Calculated properties

With PBE+D3(BJ), we obtain for the (100) surface of KLaC2O6 (Pmn21, No. 31) (7.7 Å film) a theoretical minimum direct energy gap of 3.290 eV.
Calculations on the (100) surface of monoclinic GaAlO3 (11.5 Å film) with HSE06@PBE yield a theoretical minimum direct energy gap of 5.154 eV. In experiments on GaAlO3 (alloy, R-3c), the band gap is 6.45 eV (film, XPS energy-loss onset).
Calculations on the (11-20) surface of CdZnSeTe (R3m, No. 160) (12.7 Å film) with PBE0+D3(BJ)-ATM yield a theoretical minimum direct energy gap of 2.688 eV.
With HSE06, we obtain for the (11-20) surface of GaAl3P3As (R3m, No. 160) (7.8 Å film) a theoretical minimum direct energy gap of 2.290 eV.
Calculations on In3Al2P3As2 (Cm, No. 8) with HSE06@PBE yield a theoretical minimum direct energy gap of 1.682 eV.
Calculations on the (100) surface of SnSi3 (Pmn21) (4.0 Å film, hydrogen-capped) with BLYP yield a theoretical minimum direct energy gap of 2.110 eV.
With PBE, we obtain for the (0001) surface of phenacite-type Ge3N4 (4.7 Å film) a theoretical minimum direct energy gap of 0.404 eV.
With PBE0@PBE, we obtain for the (110) surface of chalcopyrite MgSiN2 (I-42d, No. 122) (6.5 Å film) a theoretical minimum direct energy gap of 4.718 eV. Experiment gives MgSiN2 (Pna21) a smallest direct gap of 6.35 eV (film, optical transmittance).
With HSE06@PBE, we obtain for the (001) surface of orthorhombic SnF2 (8.2 Å film) (remark: doubtful: the cells may differ in a second way, such as a distortion that only some of them made, so their differences needn't come from the stated change) a theoretical minimum direct energy gap of 5.174 eV.
With rev-vdW-DF2, we obtain for an isolated sheet of Hf2SSe2Te (Pm, No. 6) (2 layers) a theoretical minimum direct energy gap of 0.255 eV.
With rev-vdW-DF2, we obtain for an isolated sheet of W3S4Se2 (Cm, No. 8) (2 layers) a theoretical minimum direct energy gap of 1.294 eV.
With PBE, we obtain for the (11-20) surface of GaTaC2 (R3m, No. 160) (3.4 Å film) a theoretical minimum direct energy gap of 0.826 eV.
With LDA, we obtain for an isolated sheet of Ga6TeSe3S2 (Cm, No. 8) (3 layers) a theoretical minimum direct energy gap of 1.061 eV.
With HSE06@PBE, we obtain for RbLaO2 (R-3m, No. 166) a theoretical minimum direct energy gap of 5.047 eV.
With PBEsol, we obtain for the (100) surface of GaB2N3 (Imm2, No. 44) (6.8 Å film) a theoretical minimum direct energy gap of 2.239 eV.
With r2SCAN, we obtain for the (110) surface of ZnCdO2 (P4/mmm, No. 123) (6.8 Å film) a theoretical minimum direct energy gap of 1.947 eV.
Calculations on a (110) film of ZnSe (about 8 Å thick, with O for the outermost Se) with PBE0@PBE yield a theoretical minimum direct energy gap of 2.208 eV.
With HSE06@PBE, we obtain for the (010) surface of M'-YTaO4 (P2/c) (11.1 Å film) a theoretical minimum direct energy gap of 6.117 eV. In the lab, bulk YTaO4 (C2/c) shows a band gap of 5.0 eV (transmittance).
Calculations on an isolated sheet of SnO (Pmn21, No. 31) (3 layers) with HSE06@PBE yield a theoretical minimum direct energy gap of 2.870 eV. In experiments on bulk SnO (P4/nmm), the smallest direct gap is 2.5 eV.
With HSE06@PBE, we obtain for the (100) surface of Ge2Si5C (I-4) (13.2 Å film) a theoretical minimum direct energy gap of 0.927 eV.
With HSE06@PBE, we obtain for an isolated sheet of SnSSe (P63mc, No. 186) (2 layers) a theoretical minimum direct energy gap of 1.850 eV.
With SCAN, we obtain for an isolated sheet of BiSb3Se3Te3 (Cm, No. 8) (1 layer) a theoretical minimum direct energy gap of 0.981 eV.
Calculations on the (001) surface of Li2HOI (Pnma, No. 62) (6.6 Å film) with HSE06 yield a theoretical minimum direct energy gap of 4.943 eV.
Calculations on CdZnS2 (R3m) with WC yield a theoretical minimum direct energy gap of 1.408 eV.
Calculations on the (11-20) surface of YAlO3 (R-3c, No. 167) (8.0 Å film) with WC yield a theoretical minimum direct energy gap of 3.908 eV.
With HSE06+D3(BJ), we obtain for ZnGeN2 (R-3m, No. 166) a theoretical minimum direct energy gap of 2.358 eV. As measured, ZnGeN2 (Pna21) has a band gap of 3.4 eV (photoluminescence).
Calculations on the (001) surface of rutile HfO2 (4.8 Å film) with LDA yield a theoretical minimum direct energy gap of 2.453 eV. When bulk HfO2 (monoclinic, P21/c) is measured, the smallest direct gap is 5.61 eV (powder, 300 K, diffuse reflectance).
With PBE, we obtain for a (001) film of ZrO2 (about 8 Å thick) a theoretical minimum direct energy gap of 2.852 eV.
With HSE06@PBE, we obtain for Bi2Sb2Se3Te3 (Cm, No. 8) a theoretical minimum direct energy gap of 0.502 eV.
Calculations on the (11-20) surface of Al3As2Sb (P3m1) (6.2 Å film) with HSE06@PBE yield a theoretical minimum direct energy gap of 0.703 eV.
Calculations on WMoS4 (Cm) with HSE06@PBE yield a theoretical minimum direct energy gap of 2.076 eV. As measured, WMoS4 (alloy, P63/mmc) has a smallest direct gap of 1.85 eV (photoluminescence).
With HSE06@PBE, we obtain for a sheet of α-SnS (Pnma) (2 layers) a theoretical minimum direct energy gap of 1.883 eV. Experimentally, bulk SnS (Pnma) has a smallest direct gap of 1.23 eV (20 K, photoreflectance).